compound & space group & system & method & remark & result & observed \\
\hline
Ba$_3$SrTa$_2$O$_9$ & P6$_3$/mmc, No. 194 & - & MACE-MPA-0 (machine-learned potential) & - & atomic volume 17 A^3/atom & volume 16.34 Å³/atom (diffraction) \\
HfSeTe & - & atomically thin sheet, ε$_{biax}$ = +3% in plane & HSE06 & - & calculated minimum direct energy gap 1.403 eV & - \\
NbVO$_5$ & Cm, No. 8 & under biaxial strain of -3.6% in the (001) plane & r2SCAN & - & calculated band gap 2.3 eV & - \\
ZnTe & F-43m & +1% biaxial strain in the (001) plane, other dimensions held & GW (G0W0@PBE) & - & calculated minimum direct energy gap 1.814 eV & unstrained ZnTe (sphalerite, F-43m): band gap 2.25 eV (at Γ) \\
ordered Sn$_{0.25}$Ge$_{0.75}$Se & Pm, No. 6 & under biaxial strain of +3% in the (001) plane & rev-vdW-DF2 & - & orientationally averaged effective hole mass (harmonic average) 0.543 m_e; elastic strain energy 10.41 meV/atom; mean biaxial stress (tension positive) 2.155 GPa & - \\
Cs3CuF5 & P4/mbm & +1.5% uniaxial strain along [110] & r2SCAN & - & maximum spin magnetic moment on a single atom 0.707 Bohr magnetons; elastic strain energy 0.273 meV/atom; uniaxial stress (tension positive) 0.461 GPa & - \\
Pt$_2$Al$_3$ & P-3m1, No. 164 & under 4 GPa pressure & r2SCAN & - & volume change -2.207 % & - \\
NbAs & P-6m2, No. 187 & - & TPSS & - & mean density of states in a window of roughly ±0.2 eV centred on E$_F$ 0.198 states/eV per atom; mean magnitude of the group velocity on the Fermi surface 3.393 10⁵ m/s & - \\
BiSbSe$_3$ & - & atomically thin sheet, ε$_{biax}$ = +1.2% in plane & PBEsol & - & average distance from each atom to its closest neighbor 2.837 Å; thickness between the outermost atoms 6.857 Å; minimum distance from Bi to its nearest neighbors 2.858 Å; longest Bi bond length in the first coordination shell 3.036 Å & - \\
ordered Cd$_2$MnSe$_{1.5}$Te$_{1.5}$ & Pm, No. 6 & under biaxial strain of -3.6% in the (001) plane & RPBE & - & maximum spin magnetic moment on a single atom 4.214 Bohr magnetons & - \\
CoPd$_5$Br$_2$ & - & atomically thin sheet & WC & - & calculated band gap 0.0 eV & - \\
Ti$_4$VN$_5$ & Immm, No. 71 & - & PBEsol & - & mean density of states in a window of roughly ±0.2 eV centred on E$_F$ 0.502 states/eV per atom & - \\
Mg$_2$CdZn$_3$O$_6$ & Cm, No. 8 & uniaxially strained by -1.5% along [001] & r2SCAN & doubtful: two programs disagree under PBEsol & orientationally averaged effective hole mass (harmonic average) 0.912 m_e & - \\
rock-salt PbSe & Fm-3m, No. 225 & under biaxial strain of +0.8% in the (001) plane & PBE & - & average electron effective mass 0.14 m_e & unstrained PbSe (Fm-3m): electron mass 0.3 m_e (density-of-states) \\
CuGaO$_2$ & P3m1, No. 156 & - & MACE-MPA-0 (machine-learned potential) & without LO-TO splitting & highest Γ-point phonon frequency 556 cm⁻¹ & CuGaO2 (rhombohedral delafossite, R-3m): highest zone-centre phonon 729 cm⁻¹ (Raman spectroscopy) \\
NiCuAl$_5$ & Cm, No. 8 & - & r2SCAN & - & atomic volume 14 A^3/atom & - \\